Computed values

At the GGA-PBEsol level, the SrSiN$_2$(010) surface (P2$_1$/c, #14) (10.9 Å thick film) shows an electron affinity of 1.59 eV.
At the HSE level, the wurtzite BP(10$\bar{1}$0) surface (11.0 Å thick film) shows an electron affinity of 4.16 eV.
At the HSEsol level, the YSc$_2$InN$_4$(100) surface (I4/mmm, #139) (9.3 Å thick film) shows an electron affinity of 2.27 eV.
At the r²SCAN level, the HfPtS$_2$Se$_2$(110) surface (Imm2, #44) (15.8 Å thick film) shows an electron affinity of 5.43 eV.
At the r²SCAN level, the InAlAs$_2$(11$\bar{2}$0) surface (P3m1, #156) (8.3 Å thick film) shows an electron affinity of 3.73 eV.
According to GGA-PBEsol, the (100) surface of K5Sr2As3 (I4/mmm) (10.8 Å film) has an electron affinity of 2.37 eV.
At the SCAN level, a 2D form of Hf$_2$ZrS$_6$ (C2/m, #12) (1-layer) shows an electron affinity of 5.23 eV.
At the GGA-PBEsol level, the CdZn$_2$Te$_3$(100) surface (I$\bar{4}$m2, #119) (8.8 Å thick film) shows an electron affinity of 3.56 eV.
According to PBEsol+D3(BJ), the (001) surface of Cs3HF2 (Immm) (12.8 Å film) has an electron affinity of 0.67 eV.
At the GGA-PBE level, the thortveitite-type Cd$_2$As$_2$O$_7$(110) surface (16.4 Å thick film) shows an electron affinity of 5.26 eV.
According to r²SCAN, a slab cut parallel to the (10$\bar{1}$0) plane of InSb (~12 Å thick, outermost Sb replaced by As) has an electron affinity of 4.19 eV.
At the SCAN level, the β-Si$_3$N$_4$(0001) surface (P6$_3$/m, #176) (7.3 Å thick film) shows an electron affinity of 3.74 eV. Measurements on Si3N4 (amorphous) find an electron affinity of 2.1 eV.
According to GGA-PBEsol, the tetragonal SrTiO$_3$(100) surface (I4/mcm, #140) (11.0 Å thick film) has an electron affinity of 3.80 eV. Experimentally, SrTiO3 (Pm-3m) has an electron affinity of 3.9 eV.
According to r²SCAN, the Ga$_4$AlN$_3$P$_2$(11$\bar{2}$0) surface (R3m, #160) (3.4 Å thick film) has an electron affinity of 3.28 eV.
According to GGA-PBEsol, the Mg$_4$Se$_3$Te(010) surface (Cm, #8) (10.7 Å thick film) has an electron affinity of 3.52 eV.
At the r²SCAN level, the 4H-Ge(0001) surface (P6$_3$/mmc, #194) (13.1 Å slab, dangling bonds saturated with H) shows an electron affinity of 3.98 eV.
At the r2SCAN+rVV10 level, a 2D form of PbSn$_2$O$_3$ (P2$_1$/m, #11) (2-layer stack) shows an electron affinity of 3.02 eV.
At the GGA-PBE level, the Al$_6$As$_5$P(010) surface (Cm, #8) (12.1 Å thick film) shows an electron affinity of 4.31 eV.
According to revPBE+D3, the GaAlP$_2$(11$\bar{2}$0) surface (P3m1, #156) (5.8 Å thick film) has an electron affinity of 4.40 eV.
At the HSE level, the Pb$_3$Sn$_2$SeTe$_4$(100) surface (I4mm, #107) (8.9 Å thick film) shows an electron affinity of 3.91 eV.
According to WC, the AlN(110) surface (F$\bar{4}$3m, #216) (6.2 Å thick film) has an electron affinity of 3.32 eV. Experimentally, AlN (P63mc) has an electron affinity of 1.9 eV.
According to GGA-PBE, the (11-20) surface of GeSi5 (P3m1) (3.9 Å film, hydrogen-capped) has an electron affinity of 2.98 eV.
At the PBE+D3 level, a 2D form of gamma-InSe (R3m, #160) (3-layer stack) shows an electron affinity of 4.69 eV. In experiments on InSe (layered, R3m), the electron affinity is 4.45 eV (few layers).
At the DFT-LDA level, the ilmenite-type LiNbO$_3$(0001) surface (R$\bar{3}$, #148) (14.2 Å thick film) shows an electron affinity of 3.12 eV. As measured, LiNbO3 (R3c) has an electron affinity of 1.5 eV.